Calculated properties

SrScAgTe3 in Cmcm, orthorhombic by DFT (r2SCAN) -> vL (polycrystal) 3.285 km/s, polycrystalline transverse sound velocity 1.670 km/s, elastic-constant Debye temperature TD 180.3 K
NbMnIrAl in F-43m, cubic by hybrid DFT (HSE06) -> vL (polycrystal) 6.384 km/s, polycrystalline transverse sound velocity 3.696 km/s, elastic-constant Debye temperature TD 506.8 K
antiperovskite Ba3SnO by DFT (r2SCAN) -> vL (polycrystal) 3.726 km/s, polycrystalline transverse sound velocity 2.220 km/s, elastic-constant Debye temperature TD 228.9 K
MnB2 (manganese diboride) in P6/mmm, hexagonal, in the NbB2 lattice by DFT (r2SCAN) -> vL (polycrystal) 5.827 km/s, polycrystalline transverse sound velocity 3.896 km/s, elastic-constant Debye temperature TD 604.3 K; vs experiment: unstrained MnB2 (P6/mmm): Debye temperature 630 K (calorimetric, low-temperature heat capacity)
LiVOsSn in F-43m, cubic by PET-OMAD-S (machine-learned potential) -> vL (polycrystal) 4.662 km/s, polycrystalline transverse sound velocity 2.095 km/s, elastic-constant Debye temperature TD 288.1 K
TiAgZn2 in Fm-3m, cubic by MACE-MPA-0 (machine-learned potential) -> vL (polycrystal) 4.776 km/s, polycrystalline transverse sound velocity 2.713 km/s, elastic-constant Debye temperature TD 359.5 K
K4Ta3NbO12 in Im-3m, cubic by MACE-MPA-0 (machine-learned potential) -> vL (polycrystal) 7.150 km/s, polycrystalline transverse sound velocity 4.206 km/s, elastic-constant Debye temperature TD 587.9 K
Zr6PtSn in Pm-3, cubic by PET-OMAD-S (machine-learned potential) -> vL (polycrystal) 4.466 km/s, polycrystalline transverse sound velocity 2.276 km/s, elastic-constant Debye temperature TD 278.0 K
MgZr3C in Pm-3m, cubic by MACE-MPA-0 (machine-learned potential) -> vL (polycrystal) 5.944 km/s, polycrystalline transverse sound velocity 3.255 km/s, elastic-constant Debye temperature TD 402.4 K
SrNi3O4 in Cmmm, orthorhombic by DFT (PBEsol) -> vL (polycrystal) 4.995 km/s, polycrystalline transverse sound velocity 2.439 km/s, elastic-constant Debye temperature TD 349.2 K
MnCu5 in Cmmm by DFT (r2SCAN) -> vL (polycrystal) 5.019 km/s, polycrystalline transverse sound velocity 2.500 km/s, elastic-constant Debye temperature TD 364.6 K
B2 nickel monoaluminide in Pm-3m, cubic by PET-OMat-S (machine-learned potential) -> vL (polycrystal) 6.571 km/s, polycrystalline transverse sound velocity 3.523 km/s, elastic-constant Debye temperature TD 511.4 K
Rh7Cd in Fm-3m, cubic by GFN1-xTB (tight binding) -> vL (polycrystal) 4.989 km/s, polycrystalline transverse sound velocity 2.721 km/s, elastic-constant Debye temperature TD 371.9 K
antiperovskite Sr3SnO in Pm-3m, cubic by optB86b-vdW -> vL (polycrystal) 4.526 km/s, polycrystalline transverse sound velocity 2.818 km/s, elastic-constant Debye temperature TD 308.8 K
KBa2O6I in Fm-3m, cubic by SevenNet-l3i5 (machine-learned potential) -> vL (polycrystal) 4.625 km/s, polycrystalline transverse sound velocity 2.349 km/s, elastic-constant Debye temperature TD 306.3 K
SnO2 (stannic oxide) in Fd-3m, cubic by SevenNet-l3i5 (machine-learned potential) -> vL (polycrystal) 5.175 km/s, polycrystalline transverse sound velocity 2.962 km/s, elastic-constant Debye temperature TD 393.8 K; vs experiment: SnO2 (P42/mnm): longitudinal speed of sound 7.05 km/s, transverse speed of sound 3.75 km/s (polycrystal, ultrasonic), Debye temperature 570 K